First-principles data

- NaAs2F7 [Imm2], gap: HSE06, wavelength: 589, thickness: 500: r2SCAN+rVV10 with independent particles and HSE06's gap electronic permittivity by independent particles 2.54
- GaVO4 (gallium orthovanadate) [Imma]: HSE06 calculated least direct gap 3.18 eV
- Cs2SrH4 [I4/mmm]: r2SCAN density 3.23 g/cm³, energy above competing phases 14 meV/atom, cohesive energy 2.20 eV/atom
- BaCu3O4 [P4/mmm]: r2SCAN volume 14.9 Å³ per atom [experiment: BaCu3O4 (Cmmm): volume 14.97 Å³/atom (diffraction)]
- MgBe(BH4)4 [P-4]: r2SCAN+rVV10 density 0.99 g/cm³, cohesive energy 3.25 eV/atom
- Pt5CuGa2 [I4/mmm]: r2SCAN energy of formation -0.48 eV per atom
- Mg3MoN4 [Cmcm]: r2SCAN energy of formation -0.96 eV per atom
- FeCr2Te4 [C2/m]: r2SCAN+rVV10 largest atomic moment 3.25 μB, magnetisation 0.67 T, size of the spin polarisation at Fermi level 36 %, lead of parallel spins over the best other order 16 meV per magnetic atom
- Ti2ON [P4/mmm]: PBE net moment 0.00 μB per atom
- BaLa2Cl8 [C2/m]: r2SCAN density 3.87 g/cm³, energy above competing phases 32 meV/atom, cohesive energy 4.65 eV/atom
- LaCo3Ga2 [P6/mmm]: r2SCAN volume 15.8 Å³ per atom
- LiZnGaP2 [P-4m2]: r2SCAN+rVV10 energy of formation -0.51 eV per atom
- Rb3Ag2O4 [Cmcm]: r2SCAN density 4.81 g/cm³, energy above competing phases -7 meV/atom, cohesive energy 3.04 eV/atom
- ZnTh2TiP2N8 [C2]: r2SCAN volume 12.2 Å³ per atom
- beta-pearl ash [C2/c]: PBE calculated least direct gap 3.74 eV
- NiFeO2(OH) [R3m]: r2SCAN+rVV10 volume 9.2 Å³ per atom